Compound & Space group & Theory & Computed band gap [eV] & lab value \\
\hline
Cl$_{6}$Cs$_{2}$Pt & Fm$\bar{3}$m, No. 225 & r²SCAN & 2.29 & optical gap = 2.16 eV (powder) \\